Within PET-OMAD-S (machine-learned potential), L12 Pt3Zn [Pm-3m] is found to have an average volume per atom of 14.5 Å³/atom. Experiment gives Pt3Zn (Pm-3m) a volume of 14.75 Å³/atom (diffraction).